Compound & Space group & Case & observed & Theory & Lattice constant c [Å] & Density [g/cm³] & Mean distance to the nearest neighbour [Å] & Shortest distance from H to its first shell of neighbours [Å] & Longest distance from H to its first shell of neighbours [Å] & Mean transverse strain [%] \\
\hline
YSeH & P-6m2 & -2.4% uniaxial strain along [11-20] & unstrained YSeH (P-6m2): c = 3.888 Å & DFT (PBEsol) & 3.860 & 5.951 & 2.400 & 2.158 & 2.189 & 0.494 \\